DFT results

According to r²SCAN, MgCdSi2As2P2 (C2) (1 + 1 superlattice) has a heat of formation of -0.36 eV atom⁻¹.
According to PET-OMat-S (machine-learned potential), CsCl-type CsBr (Pm-3m) has a heat of formation of -1.88 eV atom⁻¹. Experimentally, it has a formation enthalpy of -405.8 kJ/mol, or -2.103 eV/atom (298.15 K, evaluated thermochemical data).
According to PBE+D3(BJ), CuAgIn2S4 (P-4m2) (2 + 2 superlattice) (remark: doubtful: it includes the strain energy of another functional's geometry) has a heat of formation of -0.50 eV atom⁻¹.
According to r²SCAN, LaSiGe (I-4m2, tetragonal) (1 + 1 superlattice) has a heat of formation of -0.71 eV atom⁻¹.
According to SevenNet-l3i5 (machine-learned potential), Zr2SiGeO8 (I-4, tetragonal) has a heat of formation of -2.75 eV atom⁻¹.
According to r²SCAN, Ni2SnBi (P-3m1) (4 + 4 superlattice) has a heat of formation of -0.09 eV atom⁻¹.
According to DFT-LDA, AgInTe2 (I-42d, tetragonal) has a heat of formation of -0.21 eV atom⁻¹. When it is measured, the formation enthalpy is -115 kJ/mol (at 298 K, by electromotive force measurements).
At the LAK level, Cs2SnGeBr6 (P4/mmm) (1 + 1 superlattice) (remark: doubtful: it includes the strain energy of another functional's geometry) shows a heat of formation of -1.41 eV atom⁻¹.
At the r²SCAN+rVV10 level, YTaGe2 (Pmc2_1, orthorhombic) (remark: doubtful: it includes the strain energy of another functional's geometry) shows a heat of formation of -0.46 eV atom⁻¹.
According to GGA-PBE, K2SeBr6 (Fm-3m, cubic) has a heat of formation of -0.99 eV atom⁻¹.
According to rSCAN, AlInGa2Sb4 (P3m1) (1 + 1 superlattice) (remark: doubtful: it includes the strain energy of another functional's geometry) has a heat of formation of -0.23 eV atom⁻¹.
At the PET-OMat-S (machine-learned potential) level, CrFeCN (P3m1, trigonal) (2 + 2 superlattice) shows a heat of formation of 0.05 eV atom⁻¹.
At the GGA-PBE level, CrNiAs (Pmm2, orthorhombic) (remark: doubtful: it includes the strain energy of another functional's geometry) shows a heat of formation of -0.02 eV atom⁻¹.
According to SevenNet-0 (machine-learned potential), AgAuTl2O4 (P-6m2, hexagonal) has a heat of formation of -0.50 eV atom⁻¹.
According to GGA-PBE, ScVSi2 (Pmn2_1, orthorhombic) has a heat of formation of -0.60 eV atom⁻¹.
At the r²SCAN level, TiNbTa2Si8 (C222, orthorhombic) (2 + 2 superlattice) shows a heat of formation of -0.48 eV atom⁻¹.
At the SevenNet-l3i5 (machine-learned potential) level, VTaC2 (R-3m, rhombohedral) shows a heat of formation of -0.53 eV atom⁻¹.
According to PBE+D3(BJ), a sheet of BiSbSeTe2 has a heat of formation of -0.16 eV atom⁻¹.
According to PET-OMat-S (machine-learned potential), HfTaNbC3 (P3m1) has a heat of formation of -0.76 eV atom⁻¹.
According to GGA-PBEsol, Cd2Zn2Se2TeS (P3m1, trigonal) (2 + 2 superlattice) has a heat of formation of -0.54 eV atom⁻¹.
According to GGA-PBE, TaNbO4F2 (Pmmm, orthorhombic) (3 + 3 superlattice) has a heat of formation of -2.86 eV atom⁻¹.
According to GGA-PBE, Pb2Sn2S2TeSe (Pm, monoclinic) (1 + 1 superlattice) has a heat of formation of -0.43 eV atom⁻¹.
According to MACE-MPA-0 (machine-learned potential), TiTaRu2 (P4/mmm, tetragonal) has a heat of formation of -0.56 eV atom⁻¹.
At the GGA-PBE level, Pb2Si2CGe3 (Pmm2) shows a heat of formation of 0.38 eV atom⁻¹.
According to DFT-LDA, Al2AsP (R3m, rhombohedral) has a heat of formation of -0.53 eV atom⁻¹.
According to GGA-PBE, NaLaSn2O6 (P4/mmm, tetragonal) (remark: doubtful: it includes the strain energy of another functional's geometry) has a heat of formation of -2.06 eV atom⁻¹.
According to r²SCAN, HfTiZr2N4 (P-6m2) (3 + 3 superlattice) (remark: doubtful: it includes the strain energy of another functional's geometry) has a heat of formation of -1.89 eV atom⁻¹.
According to MACE-MPA-0 (machine-learned potential), NaAgO (P4/nmm, tetragonal) (1 + 1 superlattice) has a heat of formation of -0.69 eV atom⁻¹.
According to MACE-MPA-0 (machine-learned potential), AuAgSn2 (Pmma, orthorhombic) has a heat of formation of -0.08 eV atom⁻¹.
According to GGA-PBE, Cu2AlInO4 (P3m1, trigonal) (2 + 2 superlattice) has a heat of formation of -1.21 eV atom⁻¹.
At the GGA-PBE level, ZrSnS3Te (P1, triclinic) (3 + 3 superlattice) shows a heat of formation of -0.67 eV atom⁻¹.
According to GGA-PBEsol, Zn2SeS (Pmn2_1, orthorhombic) has a heat of formation of -0.74 eV atom⁻¹.